Computed values

| Crystal | Symmetry | System | Method | Remark | Result | observed |
|---|---|---|---|---|---|---|
| TiP-type MoC | - | - | PBEsol | - | formation energy from the elements -0.12 eV/atom | MoC (simple hexagonal, P-6m2): formation enthalpy = -8.4 kJ/mol (298 K) |
| 6H-SiC | P63mc | started as P63mc (form 2) | HSE06 | - | calculated min. direct gap 4.215 eV | SiC (cubic, F-43m): smallest direct gap = 6.0 eV (300 K) |
| Ni₂Pd₃Co | Amm2, No. 38 | +2% biaxial strain in the (001) plane | PBEsol | - | average DOS within approximately ±0.2 eV of the Fermi level 1.507 states/eV per atom; spin polarization near the Fermi level -78.24 %; maximum local spin moment 2.009 μ_B; E_strain 9.334 meV atom⁻¹; average in-plane stress (tensile positive) 5.865 GPa | - |
| B2 PdMn | - | - | PBEsol | - | lattice constant a 3.050 Å; ρ 9.444 g/cm^3; average nearest-neighbor distance ⟨d_NN⟩ 2.641 Å; minimum distance from Mn to its nearest neighbors 2.641 Å; longest Mn bond length in the first coordination shell 2.641 Å | a = 3.15 Å (diffraction) |
| HfSnSi2O8 | I-4m2 | - | SCAN | doubtful: it includes the strain energy of another functional's geometry | formation energy from the elements -2.95 eV/atom | - |
| InB₄N₅ | R3m, No. 160 | - | PET-MAD-S 1.6 (machine-learned potential) | - | softest optical mode frequency at q = 0 (negative if unstable) 57.28 cm-1 | - |
| ordered W₀.₅Mo₀.₅N | P3m1, No. 156 | +1% uniaxial strain along [11-20] | PBE | - | average strain perpendicular to the loading direction -0.306 % | - |
| FeCoB | Cm | +0.8% uniaxial strain along [010] | PET-OMat-S (machine-learned potential) | - | E_strain 0.426 meV atom⁻¹; uniaxial stress (tension positive) 1.984 GPa | - |
| MgPbSeTe | R3m, No. 160 | - | PBE | - | ρ 6.459 g/cm^3; average nearest-neighbor distance ⟨d_NN⟩ 2.952 Å; lattice constant a 4.271 Å; c-axis lattice parameter 21.38 Å; avg. NN distance at the Mg site (6 neighbors) 2.920 Å | - |
| Zn₂Hg₄Se₃Te₃ | Pm, No. 6 | - | PET-OMat-S (machine-learned potential) | - | formation energy from the elements -0.29 eV/atom | - |
| cubic perovskite MoCaO₃ | - | on the lattice of SrMoO3 | PBEsol | - | softest optical mode frequency at q = 0 (negative if unstable) -83.35 cm-1 | - |
| ThHf2O6 | P-31m | - | r2SCAN | - | ε_s 22.6 | - |
| Co₂MoTiSi₂ | P2₁/m, No. 11 | - | PBEsol | doubtful: it includes the strain energy of another functional's geometry | formation energy from the elements -0.73 eV/atom | - |
| ordered Ge₀.₅Sn₀.₅Se₂ | - | atomically thin sheet, +0.8% biaxial strain in its plane | PBE | - | E_strain 1.255 meV atom⁻¹; average in-plane stress (tensile positive) 0.637 N/m | - |
| ordered Cd₀.₈Zn₀.₂Se₀.₂S₀.₈ | Cm, No. 8 | +2.4% uniaxial strain along [010] | PBE | - | calculated min. direct gap 1.141 eV | - |
| ordered In₀.₅Ga₀.₅S₀.₂₅Se₀.₇₅ | P3m1, No. 156 | -1% biaxial strain in the (0001) plane | PBE+D3(BJ) | - | E_strain 1.512 meV atom⁻¹; average in-plane stress (tensile positive) -0.953 GPa | - |
| AuCuHg2Si2 | F222 | at 15 GPa | PBEsol | - | mean atomic volume 15.8 Å³/atom | - |
| ordered Mg₀.₂₅Cd₀.₂₅Zn₀.₅S | P3m1, No. 156 | +0.75% biaxial strain in the (0001) plane | r2SCAN | - | calculated min. direct gap 2.191 eV | - |
| In2NAs | Pmn21 | +2.4% biaxial strain in the (001) plane | PW91 | - | average in-plane stress (tensile positive) 2.945 GPa | - |
| InCu₂Ag | F4̄3m, No. 216 | at 4 GPa | LDA | - | average DOS within approximately ±0.2 eV of the Fermi level 0.264 states/eV per atom; ⟨v_F⟩ 12.92 10⁵ m/s | - |
| Sn₂Si | Imma, No. 74 | -0.5% uniaxial strain along [010] | PBE | - | mean atomic volume 30.5 Å³/atom | - |
| Ti2TaMoSe8 | Pmm2 | +1.2% biaxial strain in the (010) plane | rev-vdW-DF2 | - | mean atomic volume 21.9 Å³/atom | - |
| ZnO | P4₂/mnm, No. 136 | - | SevenNet-l3i5+D3(BJ) (machine-learned potential) | - | formation energy from the elements -1.41 eV/atom | ZnO (wurtzite, P63mc): formation enthalpy = -83.2 kcal/mol, or -1.8 eV/atom |
| In₂Ni₃S₂ | R3̄m, No. 166 | - | PET-OMat-S (machine-learned potential) | - | mean atomic volume 16.4 Å³/atom | - |